DFT results

Formula	Space group	Method	Average volume per atom [Å³ per atom]	experiment
Rb6AlSb3	P2_1/m, no. 11	r2SCAN+rVV10	39.7	volume 40.44 Å³/atom (diffraction)
Ti10O13	C2/m	r²SCAN	10.0	-
Ca3Pd2Zn9	Immm, no. 71	r²SCAN	18.0	-
TbFe6Al6	Immm	r²SCAN	14.2	-